Calculated properties

Task: estimate the PBE result for LaOH (Fddd, orthorhombic) (external pressure of 9 GPa).
Answer: lattice parameter along the a axis 7.449 Å, unit cell dimension b 9.113 Å, c lattice constant 11.33 Å, mass per unit volume 5.386 g/cm3 and ⟨d$_{NN}$⟩ 2.319 Å

Q: What does PBEsol give for the V-Mn-Fe compound VMnFe$_4$ (P$\bar{6}$m2, hexagonal) (remark: doubtful)?
A: The lattice parameter along the a axis is 4.598 Å, the c lattice constant is 7.460 Å, the mass per unit volume is 8.008 g/cm3 and the ⟨d$_{NN}$⟩ is 2.382 Å.

Q: What does PBE give for AgInCuSn (Pm) (at 1 GPa)?
A: The lattice parameter along the a axis is 5.712 Å, the unit cell dimension b is 4.225 Å, the c lattice constant is 6.893 Å, the mass per unit volume is 8.116 g/cm3, the ⟨d$_{NN}$⟩ is 2.707 Å and the shortest Sn nearest-neighbour distance is 2.606 Å.

Task: estimate the PBEsol result for Cu$_2$ZnSnS$_4$ (copper zinc tin sulfide) (I$\bar{4}$, tetragonal) (under uniaxial strain of -2% in the [001] direction).
Answer: lattice parameter along the a axis 5.419 Å, c lattice constant 10.54 Å, mass per unit volume 4.713 g/cm3, ⟨d$_{NN}$⟩ 2.300 Å, shortest Sn nearest-neighbour distance 2.441 Å and largest Sn–ligand distance in the first coordination shell 2.441 Å
Measurements on unstrained Cu2ZnSnS4 (I-4) find a = 5.455, c = 10.88 Å (single crystal, X-ray diffraction). Measurements on unstrained Cu2ZnSnS4 (tetragonal, I-4) find a density of 4.49 g/cm³ (directly measured density).

Task: estimate the PBEsol result for ordered In$_{0.5}$Al$_{0.5}$P$_{0.5}$As$_{0.5}$ (P3m1, trigonal) ((0001)-plane biaxial strain: +0.5%).
Answer: lattice parameter along the a axis 4.099 Å, c lattice constant 6.677 Å, mass per unit volume 4.233 g/cm3, ⟨d$_{NN}$⟩ 2.440 Å, shortest In nearest-neighbour distance 2.530 Å and largest In–ligand distance in the first coordination shell 2.636 Å

Task: estimate the r2SCAN result for ScP$_2$S$_4$I (P4/mmm, tetragonal) (external pressure of 4.5 GPa).
Answer: lattice parameter along the a axis 4.386 Å, c lattice constant 9.468 Å, mass per unit volume 3.300 g/cm3, ⟨d$_{NN}$⟩ 2.360 Å, shortest S nearest-neighbour distance 2.264 Å and largest S–ligand distance in the first coordination shell 2.264 Å

Q: What does PBE give for the Ti-Co-Al compound TiCo$_2$Al (P4/mmm, tetragonal)?
A: The lattice parameter along the a axis is 4.108 Å, the c lattice constant is 2.939 Å, the mass per unit volume is 6.453 g/cm3 and the ⟨d$_{NN}$⟩ is 2.525 Å.

Q: What does PBEsol give for KCoF$_3$ (potassium cobalt trifluoride) (P4/mmm, tetragonal) (under uniaxial strain of -0.8% in the [110] direction)?
A: The lattice parameter along the a axis is 3.993 Å, the c lattice constant is 8.130 Å, the mass per unit volume is 3.973 g/cm3, the ⟨d$_{NN}$⟩ is 2.166 Å, the shortest F nearest-neighbour distance is 1.996 Å and the largest F–ligand distance in the first coordination shell is 2.032 Å.
In experiments on unstrained KCoF3 (perovskite, Pm-3m), the density is 3.82 g/cm³.

Q: What does r²SCAN+D3(BJ) give for SnF2Br2 (Cmmm) (-2.4% biaxial strain in the (010) plane)?
A: The lattice parameter along the a axis is 4.077 Å, the unit cell dimension b is 15.90 Å, the c lattice constant is 4.075 Å, the mass per unit volume is 3.978 g/cm3, the ⟨d$_{NN}$⟩ is 2.201 Å and the shortest Sn nearest-neighbour distance is 2.037 Å.

Task: estimate the PBEsol result for GeSi2O6 (C2) (-1.2% uniaxial strain along [001]).
Answer: lattice parameter along the a axis 8.694 Å, unit cell dimension b 4.929 Å, c lattice constant 5.439 Å, mass per unit volume 3.203 g/cm3, ⟨d$_{NN}$⟩ 1.638 Å and shortest Si nearest-neighbour distance 1.622 Å

Task: estimate the r²SCAN+D3(BJ) result for 2H-niobium diselenide ((0001)-plane biaxial strain: +0.5%).
Answer: lattice parameter along the a axis 3.477 Å, c lattice constant 12.52 Å, mass per unit volume 6.356 g/cm3, ⟨d$_{NN}$⟩ 2.600 Å, shortest Se nearest-neighbour distance 2.600 Å and largest Se–ligand distance in the first coordination shell 2.600 Å
Experimentally, unstrained NbSe2 (2H (C27), P63/mmc) has a = 3.44 Å. Experimentally, unstrained NbSe2 (hexagonal, P63/mmc) has a density of 6.3 g/cm³ (298 K).

Task: estimate the PBEsol result for Y$_2$SiWO$_8$ (I$\bar{4}$, tetragonal) (under uniaxial strain of +1.5% in the [001] direction).
Answer: lattice parameter along the a axis 5.012 Å, c lattice constant 11.05 Å, mass per unit volume 6.195 g/cm3, ⟨d$_{NN}$⟩ 1.831 Å, shortest Y nearest-neighbour distance 2.265 Å and largest Y–ligand distance in the first coordination shell 2.440 Å

Task: estimate the PBE result for ordered CuIn$_{0.5}$Ga$_{0.5}$O$_2$ (Pmma, orthorhombic) (under uniaxial strain of +4.5% in the [001] direction).
Answer: lattice parameter along the a axis 11.53 Å, unit cell dimension b 3.144 Å, c lattice constant 5.806 Å, mass per unit volume 5.926 g/cm3, ⟨d$_{NN}$⟩ 1.926 Å and shortest Cu nearest-neighbour distance 1.860 Å

Task: estimate the PBEsol result for Pt$_8$Bi$_2$Te (platinum bismuth telluride) (P4/mmm, tetragonal) (external pressure of 1.5 GPa).
Answer: lattice parameter along the a axis 3.960 Å, c lattice constant 12.57 Å, mass per unit volume 17.74 g/cm3, ⟨d$_{NN}$⟩ 2.772 Å, shortest Te nearest-neighbour distance 2.729 Å and largest Te–ligand distance in the first coordination shell 2.729 Å

Q: What does PBE give for Nb$_2$CN (P4/mmm, tetragonal)?
A: The lattice parameter along the a axis is 3.144 Å, the c lattice constant is 4.458 Å, the mass per unit volume is 7.981 g/cm3 and the ⟨d$_{NN}$⟩ is 2.223 Å.

Q: What does LDA give for layered Li$_2$MnO$_3$ (C2/m, monoclinic)?
A: The lattice parameter along the a axis is 4.833 Å, the unit cell dimension b is 8.356 Å, the c lattice constant is 4.905 Å, the mass per unit volume is 4.154 g/cm3, the ⟨d$_{NN}$⟩ is 1.914 Å and the conventional-cell β is 109.4 degrees.
Measurements on Li2MnO3 (C2/m) find a = 4.928, b = 8.527, c = 5.022 Å (monoclinic layered, honeycomb ordered, synchrotron powder diffraction, on the paper's own axes) and a density of 3.868 g/cm³ (monoclinic C/2m, powder, pycnometry).